## Hf3Ta5N8 [Pmm2, orthorhombic]
PBEsol results
E_f: -1.5 eV/atom

## Y3GaN4 [R-3m, rhombohedral]
LAK results
remark: doubtful: it includes the strain energy of another functional's geometry
E_f: -1.3 eV/atom

## rock-salt lead monoselenide [Fm-3m, cubic]
SCAN results
remark: doubtful: it includes the strain energy of another functional's geometry
E_f: -0.6 eV/atom
experiment: formation enthalpy -99.26 kJ/mol (powder, oxide-melt solution calorimetry)

## CoFe3B2 [Fmm2, orthorhombic]
PBE results
E_f: -0.3 eV/atom

## WMoO6 [P4mm, tetragonal]
r2SCAN results
remark: doubtful: it includes the strain energy of another functional's geometry
E_f: -2.2 eV/atom

## PbReS2Se2 [P3m1, trigonal]
LDA results
remark: doubtful: it includes the strain energy of another functional's geometry
E_f: 0.0 eV/atom

## Si2CGe [R3m]
LDA results
E_f: 0.3 eV/atom

## Sc3InBN5 [R3m]
revTPSS results
remark: doubtful: it includes the strain energy of another functional's geometry
E_f: -0.8 eV/atom

## Sr2HfPbO6 [C2/m, monoclinic]
r2SCAN results
E_f: -2.8 eV/atom

## Ni3Ag [Cmmm]
PBE results
remark: doubtful: it includes the strain energy of another functional's geometry
E_f: 0.3 eV/atom

## InScO3 [R-3c, rhombohedral]
PBE results
E_f: -2.4 eV/atom

## NiRhCo2 [R-3m, rhombohedral]
PBEsol results
E_f: 0.1 eV/atom